Simulation summary

Crystal & Space group & System & Theory & Remark & Theoretical VBM–CBM gap [eV] & expt. \\
\hline
ordered ZnSe$_{0.5}$S$_{0.5}$ & P$\bar{4}$m2 & - & HSE06 hybrid DFT & - & 2.83 & - \\
wurtzite ZnSe & P6$_3$mc & - & r2SCANh & - & 2.63 & band gap = 2.8 eV (wurtzite) \\
VB & Cmcm & using the TaB cell parameters & BLYP & - & 0.00 & unstrained VB (Cmcm): band gap = 0 eV (metallic, no gap) \\
MgZn$_2$O$_3$ & I$\bar{4}$m2 & - & B3LYP & - & 3.59 & MgZn2O3 (alloy, P63mc): band gap = 3.99 eV (film, optical transmission) \\
BeCdSSe & P3m1 & -2.25% biaxial strain in the (0001) plane, other dimensions held & PBE0@PBE & - & 2.53 & - \\
Os & P6$_3$/mmc & external pressure of 1.5 GPa & DFT (PBEsol) & - & 0.00 & Os (P63/mmc) at ambient pressure: band gap = 0 eV (a metal, no gap) \\
B3 BeS & - & external pressure of 3 GPa & revPBE & - & 3.22 & BeS (F-43m) at ambient pressure: band gap = 5.5 eV \\
B1 RbI & - & - & HSE06 hybrid DFT & - & 4.84 & band gap = 6.1 eV (rocksalt) \\
ZrTa$_2$C$_3$ & P$\bar{3}$m1 & - & DFT (PBE) & - & 0.00 & - \\
B2 CoAl & - & +0.75% axial strain in the [110] direction & DFT (PBE) & - & 0.00 & unstrained CoAl (Pm-3m): band gap = 0 eV (metallic, no gap) \\
rock-salt HfN & Fm-3m & -3.6% biaxial strain in the (110) plane, other dimensions held & r2SCAN meta-GGA & - & 0.00 & unstrained HfN (Fm-3m): band gap = 0 eV (a metal, no gap) \\
Ca$_3$BN$_3$ & P4/mmm & -3.6% biaxial strain parallel to (001) & PBE+rVV10L & - & 0.41 & - \\
CaSb$_2$O$_6$ & P$\bar{3}$1m & using the PbSb$_2$O$_6$ cell parameters & MS2 & - & 2.97 & unstrained CaSb2O6 (P-31m): band gap = 5.0 eV (powder, optical) \\
α-BeSO$_4$ & - & +2% biaxial strain parallel to (001) & DFT-LDA & - & 7.00 & - \\
wurtzite AlN & - & -1.5% axial strain in the [11$\bar{2}$0] direction & DFT (PBEsol) & - & 4.18 & unstrained AlN (wurtzite, P63mc): band gap = 6.28 eV (300 K) \\
TiSiC$_2$ & P$\bar{4}$m2 & -2.4% biaxial strain parallel to (110) & HSEsol & doubtful: the step to a band edge, which was taken from another method's bands, may not hold here & 1.56 & - \\
CsBr2F & P4/mmm & +3% biaxial strain in the (001) plane & HSE06@PBE & - & 3.16 & - \\
Na$_2$O & Fm$\bar{3}$m & external pressure of 7.5 GPa & PBE0@PBE & - & 4.75 & - \\
Ba$_2$NH & R$\bar{3}$m & - & vdW-DF2 & - & 1.37 & - \\
SrZn$_2$As$_2$ & P$\bar{3}$m1 & - & HSE06@PBE & - & 1.09 & - \\
LiInO$_2$ & I4$_1$/amd & - & r2SCAN+rVV10 & - & 2.56 & optical gap = 4.0 eV (from a Tauc plot, at an unstated temperature, by diffuse reflectance, on a powder) \\
rocksalt LiCl & Fm$\bar{3}$m & - & GW (G₀W₀@PBE) & - & 9.20 & band gap = 9.5 eV (rock-salt, approximate) \\
AlBN$_2$ & R3m & - & DFT-LDA & - & 3.04 & - \\
zinc-blende AlP & F-43m & - & RPBE & - & 1.66 & band gap = 2.45 eV (300 K, indirect absorption edge) \\